According to GGA-PBEsol, a neutral rhodium monovacancy (V_Rh) in Mg3RhAg2 (space group P-3m1) (48 atoms/cell) has an electronic density of states near the Fermi level (within about 0.4 eV) of 0.335 states/eV per atom. At the r²SCAN level, La2SeSO2 (space group Cmc21) (remark: doubtful) shows a directional harmonic mean hole mass ⟨1/mh*⟩⁻¹ of 0.732 m₀. According to r²SCAN, ZrV4IrGa2 (space group I4/mmm) has an enthalpy of formation of -0.2 eV per atom. According to GGA-PBEsol, HfTi3Mn2 (101) (space group P4/mmm) (8.6-Å-thick slab) has a magnetic moment of 0.2 μB/atom. At the HSE level, SrTiNiAs2 (100) (space group I-4m2) (5.9-Å-thick slab) (remark: doubtful: it includes the strain energy of another functional's geometry) shows a surface energy σ of 1.2 J/m2. At the r²SCAN level, Au3In4Bi3 (11-20) (space group P3m1) (6.7-Å-thick slab) shows a theoretical electronic band gap of 0.0 eV. At the HSE level, Ba2AlSiP (space group P21/m) shows a volume of 32 Å^3/atom. According to rev-vdW-DF2, Ga6S6TeSe2 (space group C2/m) (remark: doubtful: the cell and its end members may not have kept one structure) has a ΔH_mix relative to Ga2S2Te (R-3m) and Ga2S2Se (R-3m) of 11.17 meV per atom. According to r²SCAN, Ga2Al2BP5 (space group Cm) has an average distance from Al to its 4 nearest neighbors of 2.352 Å and an average distance from B to its 4 nearest neighbors of 2.079 Å. According to GGA-PBEsol, PdCuSn (space group P4/nmm) has a volume of 16 Å^3/atom. According to GGA-PBEsol, a thin (0001)-oriented layer of Sc4Ir2Si (approximately 15 Å thick, indexed in the ordered unit cell, with Hf on the outermost Sc sites) has a vacuum work function of 3.0 eV. At the r²SCAN+SOC level, a neutral zirconium monovacancy (V_Zr) (13-fold site) in Zr6MnSn2 (space group P-62m) (27 atoms/cell) shows an electronic density of states near the Fermi level (within about 0.4 eV) of 0.971 states/eV per atom. At the r²SCAN+SOC level, V4AuAsN2 (11-20) (space group P-6m2) (6.0-Å-thick slab) shows an electronic density of states near the Fermi level (within about 0.2 eV) of 0.714 states/eV per atom. At the r²SCAN level, Sn substituting for In (site 3 of 5) in In5N3P2 (space group Cm) (1 in 15) shows a unit-cell parameter a of 6.542 Å, a unit-cell parameter b of 3.778 Å, a lattice parameter c of 15.81 Å, a mean distance between the dopant and its 4 nearest neighbours of 2.456 Å and a volume change per atom of 0.444 %. At the r²SCAN level, Mg3AlSc2Cd2 (space group Immm) shows an electronic density of states near the Fermi level (within about 0.4 eV) of 0.443 states/eV per atom. According to optB88-vdW, a neutral selenium monovacancy (V_Se) (site 4 of 7) in NbW3Se7Te (space group P3m1) (48-atom simulation cell, with respect to the elemental phases) (remark: doubtful: it includes the strain energy of another functional's geometry) has a formation energy E_f of 2.4 eV. According to GGA-PBEsol, Cs3Rb2AuBi2 (space group R-3m) has a volume of 44 Å^3/atom. According to rVV10, InAlAs2 (11-20) (space group P3m1) (16.6-Å-thick slab) has an ionization energy of 5.1 eV. At the PET-MAD-S 1.6 (machine-learned potential) level, ScPd3Au3 (space group R-3) shows an elastic constant C44 of 30.07 GPa, a νH of 0.367, an aggregate compressional wave velocity VP of 3.616 km s⁻¹, an isotropic aggregate VS of 1.656 km s⁻¹ and a Debye temperature ΘD from the average sound velocity of 217.4 K. According to r²SCAN+D3(BJ), monoclinic Lu2O3 (space group C2/m) has a theoretical widest band gap in the vicinity of the Fermi level of 4.512 eV and a theoretical energy of the lowest unoccupied state relative to the highest occupied state of 4.512 eV. In experiments on Lu2O3 (Ia-3), the band gap is 5.5 eV (optical edge). At the r²SCAN level, a neutral scandium self-interstitial (Sc_i) in Y2Sc3InN6 (space group Pmm2) (24-atom simulation cell, with respect to the elemental phases) shows a formation energy E_f of 4.9 eV. At the PET-OMAD-S (machine-learned potential) level, the (10-10) surface of CdSn3Se4 (space group R-3m) (3.6 Å film) shows a surface energy σ of 0.4 J/m2. At the LDA level, CoPdNi3 (11-20) (space group R3m) (7.6-Å-thick slab) shows an electronic density of states near the Fermi level (within about 0.2 eV) of 1.548 states/eV per atom, a spin polarization P close to the Fermi level of -76.24 % and a largest local magnetic moment (spin contribution) of 1.909 μB. According to N12-SX, KBaHgSb (110) (space group F-43m) (14.4-Å-thick slab) has a theoretical direct gap Eg,dir of 1.054 eV.